Calculated properties

Q: What does revPBE+D3 give for K6Yb3P5S20 (C2/c) (remark: it relaxed far from the starting structure)?
A: The unit-cell edge length a is 26.813 Å, the b lattice parameter is 12.334 Å, the cell parameter along the c axis is 24.783 Å and the unit cell parameter beta is 116.91 deg.

Q: What does SCAN give for CsCl-type LuPd (Pm-3m)?
A: The unit-cell edge length a is 3.391 Å.
Experiment gives LuPd (Pm-3m) a = 3.422 Å (diffraction).

Task: estimate the rVV10 result for LaNi (Cmcm).
Answer: unit-cell edge length a 3.890 Å, b lattice parameter 10.894 Å and cell parameter along the c axis 4.431 Å
When it is measured, a = 3.907, b = 10.81, c = 4.396 Å (on the paper's own axes).

Q: What does RPBE give for Rb3Nb2AsSe11 (Cc)?
A: The unit-cell edge length a is 15.931 Å, the b lattice parameter is 14.572 Å, the cell parameter along the c axis is 10.681 Å and the unit cell parameter beta is 96.80 deg.

Q: What does revPBE give for PbAlO(BO3) (Pnma)?
A: The unit-cell edge length a is 7.332 Å, the b lattice parameter is 5.868 Å and the cell parameter along the c axis is 8.134 Å.
When it is measured, a = 6.921, b = 5.713, c = 8.021 Å (diffraction, on the paper's own axes).

Task: estimate the BLYP result for Mn3Ta2O8 (I41/a).
Answer: unit-cell edge length a 11.593 Å and cell parameter along the c axis 9.916 Å
In the lab, it shows a = 11.273 Å (tetragonal anion-deficient fluorite-related, 300 K, powder neutron diffraction).

Task: estimate the r2SCAN result for MnSiO3 clinopyroxene.
Answer: unit-cell edge length a 9.546 Å, b lattice parameter 9.273 Å, cell parameter along the c axis 5.328 Å and unit cell parameter beta 102.35 deg

Task: estimate the r2SCAN result for cubic In2O3.
Answer: unit-cell edge length a 10.159 Å
As measured, it has a = 10.121 Å (cubic bixbyite, single crystal, melt-grown).

Q: What does r2SCANh give for MgAl2O4 spinel?
A: The unit-cell edge length a is 8.062 Å.
Experimentally, MgAl2O4 (Fd-3m) has a = 8.086 Å (spinel).

Q: What does r2SCAN give for rock-salt GdAs?
A: The unit-cell edge length a is 5.887 Å.
In experiments on it, a = 5.864 Å.

Task: estimate the rVV10 result for smithsonite (ZnCO3) (R-3c).
Answer: unit-cell edge length a 4.719 Å and cell parameter along the c axis 15.113 Å
Experiment gives it a = 4.66, c = 15.02 Å (smithsonite).

Q: What does PBE give for Li2In2SiS6 (Cc)?
A: The unit-cell edge length a is 12.270 Å, the b lattice parameter is 7.149 Å, the cell parameter along the c axis is 12.257 Å and the unit cell parameter beta is 110.05 deg.
Experimentally, Li2In2SiS6 (Cc) has a = 12.074, b = 7.022, c = 12.08 Å (single crystal, 296 K, single-crystal diffraction, on the paper's own axes).

Task: estimate the B3LYP result for Ba3Ho2P4S16 (Pbcn).
Answer: unit-cell edge length a 19.760 Å, b lattice parameter 10.575 Å and cell parameter along the c axis 12.941 Å
Experiment gives it a = 19.088, b = 10.248, c = 12.565 Å (293 K, diffraction, on the paper's own axes).

Task: estimate the vdW-DF3-opt2 result for Cs2W3O9(TeO3) (P63).
Answer: unit-cell edge length a 7.362 Å and cell parameter along the c axis 12.294 Å
Experiment gives it a = 7.328, c = 12.408 Å (296 K, diffraction).

Task: estimate the r2SCAN+D4 result for beta-Ga2O3.
Answer: unit-cell edge length a 12.204 Å, b lattice parameter 3.031 Å, cell parameter along the c axis 5.795 Å and unit cell parameter beta 103.82 deg
Measurements on it find a = 12.214, b = 3.037, c = 5.798 Å (beta (monoclinic), on the paper's own axes).

Q: What does rVV10 give for Mo3Sb7 (Im-3m)?
A: The unit-cell edge length a is 9.776 Å.
Experiment gives it a = 9.559 Å (cubic Ir3Ge7-type, single crystal, X-ray diffraction).